Computed values

| formula | symmetry | system | method | result | lab value |
|---|---|---|---|---|---|
| C4PaTh3 | #166 | spin-orbit: if heavy | the bands' velocities (r2SCAN, with PBEsol's spin-orbit correction) | plasma frequency (r2SCAN, with any SOC correction) 2.85 eV | - |
| tetragonal AgI | P4/nmm | - | r2SCAN+rVV10 | formation energy per atom -0.3 eV per atom | AgI (iodargyrite, P63mc): formation enthalpy = -14.77 kcal/mol (298 K) |
| Tl4RuF6 | R-3c | - | hybrid DFT (HSE06) | theoretical minimum direct band gap 1.91 eV | - |
| Pt6Si5 (1 0 0) | #11 | - | DFT (r2SCAN) | γ_surf 1.5 J m-2 | - |
| Ru7W | #187 | - | DFT (r2SCAN) | formation energy per atom 0.0 eV per atom | - |
| CoBe8Ga | R3m | - | DFT-PBEsol | average volume per atom 9 Å³/atom | - |
| double perovskite CoLu2MnO6 | - | - | r2SCAN+U | density 8.72 g/cm³; decomposition energy ΔEd (compound minus competing phases) -3 meV atom⁻¹ | - |
| Hg3O12SrTi4 | #204 | - | DFT (r2SCAN) | B0 204 GPa | - |
| Al2S3 | #44 | temperature: 300 | DFT (r2SCAN) | c-axis κ_lat at 300 K from first-principles Boltzmann transport (r²SCAN) 12.01 W m-1 K-1 | - |
| LiN4Ti4 | #139 | - | DFT-PBEsol | density 4.68 g/cm³; decomposition energy ΔEd (compound minus competing phases) 50 meV atom⁻¹; density of states at the Fermi level 0.45 per eV per atom | - |
| NbZr2 (10-11) | #164 | - | DFT (r2SCAN) | γ_surf 1.7 J m-2 | - |
| CSc2Tl | #166 | - | DFT (r2SCAN) | shear modulus 52 GPa; Young modulus 131 GPa | - |
| Ho3N2 | #164 | - | DFT (r2SCAN) | Drude plasma frequency calculated with r2SCAN 3.40 eV; r2SCAN square-wire resistivity ρ (w = 8 nm, T = 300 K) 34.5 μΩ-cm; phonon-limited electrical resistivity at 77 K from the Ziman formula 2.92 μΩ-cm; r2SCAN Drude scattering time τ at 300 K 16.8 fs; r2SCAN relative temperature coefficient of the electron-phonon resistivity, d(ln ρ)/dT, at 300 K 0.413 % per K; ρ_max/ρ_min over crystal directions in r2SCAN 6.00 | - |
| AlBi4ReSi23W11 | #139 | - | DFT (r2SCAN) | average volume per atom 15 Å³/atom | - |
| Ag2GeHg5S8 | #119 | - | hybrid DFT (HSE06) | theoretical minimum direct band gap 0.68 eV | - |
| GaIn3S3Se | #11 | - | r2SCAN+rVV10 | average volume per atom 24 Å³/atom | - |
| KCuS2 | Cmcm | - | DFT (r2SCAN) | formation energy per atom -0.7 eV per atom | - |
| C2NTa3 | #194 | - | DFT (r2SCAN) | density 14.62 g/cm³; decomposition energy ΔEd (compound minus competing phases) 19 meV atom⁻¹; E_coh 8.21 eV per atom; density of states at the Fermi level 0.14 per eV per atom | - |
| Be3MgTe4 | #115 | - | r2SCAN+rVV10 | average volume per atom 25 Å³/atom | - |
| Ca2(CO3)F2 | Pbcn | - | hybrid DFT (HSE06) | theoretical energy gap 7.4 eV | - |
| BaI12Rb12Sn5 | #156 | wavelength: 555, thickness: 200 | r2SCAN, for the best-conducting or the mean polarisation | lowest plasmon energy ħω_p (highest-conductivity or averaged polarization) 2.33 eV | - |
| N3Ti3Zr | #8 | - | DFT-PBEsol | density 5.78 g/cm³; decomposition energy ΔEd (compound minus competing phases) 30 meV atom⁻¹; density of states at the Fermi level 0.48 per eV per atom | - |
| CaO3Ti | #161 | - | DFT (r2SCAN) | shear modulus 79 GPa; Young modulus 201 GPa | CaO3Ti (Pnma): shear modulus = 105.5 GPa (polycrystal, pulse-echo ultrasonics) |
| LuYFe4 | F-43m | - | DFT (r2SCAN) | magnetic moment per atom 1.2 μB/atom | - |